Within r²SCAN, ZnCr2S4 [Fd-3m] (on the lattice of CdCr2S4) is found to have a magnetic moment of 0.86 μB/atom. When unstrained ZnCr2S4 (Fd-3m) is measured, the saturation moment per atom is 0.8571 μB (single crystal, in a saturating field, 1.5 K, pulsed-field magnetisation).

Within revTPSS, LiNbBr6 [R-3] (remark: doubtful: it includes the strain energy of another functional's geometry) is found to have a formation energy of -1.09 eV/atom.

4H-zinc sulfide (P63mc before relaxation) was studied in r²SCAN, where its lowest optical phonon at the zone centre (negative if imaginary) equals 57.03 cm⁻¹.

HfZrSnS6 [P3m1] was studied in rev-vdW-DF2, where its electron effective mass equals 0.52 m_e.

Within GGA-PBEsol, RbO [P63/mmc] is found to have a volume of 20.5 Å³/atom.

Ti3RuNi2As3 [Amm2] was studied in GGA-PBE, where its volume equals 14.4 Å³/atom.

Hf2ZrCN2 [Imm2] was studied in GGA-PBE, where its density of states within about 0.2 eV of the Fermi level equals 0.268 states/eV per atom, its Drude plasma energy (mean over directions) equals 6.898 eV and its resistivity times mean free path, ρλ (mean over directions) equals 9.532 10⁻¹⁶ Ω m².

Within GGA-PBEsol, BeZnSeTe [P3m1] (-3% equibiaxial strain in (0001)) is found to have a volume of 21.3 Å³/atom.

Within PBE+D3(BJ), HfReS2Se2 [P-6m2] (+1.2% biaxial strain in the (0001) plane) is found to have a density of states within about 0.2 eV of the Fermi level of 0.413 states/eV per atom.

ScBiFe2O6 [R3] was studied in DFT-LDA, where its largest spin moment on one atom equals 3.473 μB.

InGaAlP3 [Cm] (+1.5% biaxial strain in the (100) plane) was studied in GGA-PBE, where its electron effective mass equals 0.11 m_e.

Within GGA-PBE, ScY2AlO6 [P-6m2] is found to have a density of 4.454 g/cm³, a mean distance to the nearest neighbour of 2.026 Å, a lattice constant a of 3.542 Å, a lattice constant c of 11.87 Å and a mean distance from the Y site to its 6 nearest neighbours of 2.287 Å.